Calculated properties

Compound & Space group & Case & Method & Remark & Result & lab value \\
\hline
La₆MoO₁₂ & R-3, #148 & - & DFT-HSE06 & - & calculated direct gap E_g,dir 3.932 eV & - \\
MgRuCoSi & F-43m, #216 & - & SevenNet-0 (machine-learned potential) & without LO-TO splitting & top zone-centre optical mode 346 cm⁻¹ & - \\
Ba₄MgAl & P4/mmm, #123 & - & DFT-PBEsol & without LO-TO splitting & top zone-centre optical mode 169 cm⁻¹ & - \\
Ti₃Zn & P6₃/mmc, #194 & - & DFT-r2SCAN & - & DOS within ~0.2 eV of E_F 1.349 states/eV per atom & - \\
In4P2BiSb & P3m1 & - & DFT-HSE06 & - & lowest zone-center optical phonon frequency (negative if imaginary) 24.95 cm⁻¹ & - \\
KMg4SbBi2 & P4/mmm & +1.6% uniaxial strain along [001] & DFT-PBEsol & - & calculated bandgap 0.66 eV & - \\
SrPt₂GaAl & I-4m2, #119 & - & DFT-r2SCAN & - & formation energy from the elements -0.98 eV/atom & - \\
Ti₅Pd & Cmmm, #65 & +1% uniaxial strain along [100] & DFT-r2SCAN & - & lowest zone-center optical phonon frequency (negative if imaginary) 58.79 cm⁻¹ & - \\
CaTa₂O₆ & C2/m, #12 & - & PBEsol+U & - & average electron effective mass 1.15 m_e & - \\
KAgTe & P4/nmm, #129 & - & DFT (LDA) & - & formation energy from the elements -0.63 eV/atom & - \\
YScIn₂N₄ & R-3m, #166 & - & DFT-PBEsol & - & formation energy from the elements -0.90 eV/atom & - \\
YNiRh & P-6m2, #187 & - & HISS & - & DOS within ~0.2 eV of E_F 0.221 states/eV per atom; mean carrier speed at the Fermi energy 4.234 10⁵ m/s; G_H 39.65 GPa; Hill-averaged Young's modulus 107.6 GPa; c11 216.9 GPa; c12 150.9 GPa & - \\
Ca3SiO & Imma & +2% biaxial strain in the (001) plane, other dimensions held & DFT-r2SCAN & - & calculated bandgap 0.32 eV & unstrained Ca3SiO (Imma): band gap = 0.87 eV (powder, diffuse reflectance) \\
zinc-blende ZnSe & F-43m & - & DFT-PBEsol & - & bulk modulus B_0 66 GPa & bulk modulus = 62 GPa (zincblende, ultrasonic) \\
fergusonite LaNbO₄ & C2/c, #15 & - & DFT-HSE06 & doubtful: it includes the strain energy of another functional's geometry & formation energy from the elements -3.27 eV/atom & - \\
Ca₃MnCuO₅ & Imm2, #44 & - & AM05 & - & mean atomic volume 12.2 Å^3/atom & - \\
CaNi2Si & Pmmn & - & DFT-r2SCAN & - & formation energy from the elements -0.55 eV/atom & - \\
LiLaAg₂P₂ & P-3m1, #164 & - & DFT-r2SCAN & - & mean atomic volume 18.8 Å^3/atom & - \\
AgAl₅ & Pmmm, #47 & - & MACE-MPA-0 (machine-learned potential) & - & formation energy from the elements 0.00 eV/atom & - \\
monoclinic Cu₂GeS₃ & - & +1.5% biaxial strain in the (010) plane, other dimensions held & PET-OMat-S (machine-learned potential) & without LO-TO splitting & top zone-centre optical mode 359 cm⁻¹ & - \\
CaMgZnAl & F-43m, #216 & at 1.5 GPa & DFT-PBEsol & - & mean atomic volume 20.0 Å^3/atom & - \\
AgCoSeS & Cm, #8 & - & DFT-r2SCAN & - & average bond length from S to its 4 closest atoms 2.287 Å; average bond length from Se to its 4 closest atoms 2.402 Å & - \\
Nb3Mo3PtAl & R3 & - & BEEF-vdW & - & mean atomic volume 16.5 Å^3/atom & - \\
WMo3 & Immm & on the lattice of TiMo3 & DFT-r2SCAN & - & DOS within ~0.2 eV of E_F 0.508 states/eV per atom; mean carrier speed at the Fermi energy 7.455 10⁵ m/s; unscreened plasma energy averaged over polarisation directions 8.027 eV; mean ρ_0 × λ over crystal directions 7.055 10⁻¹⁶ Ω m² & - \\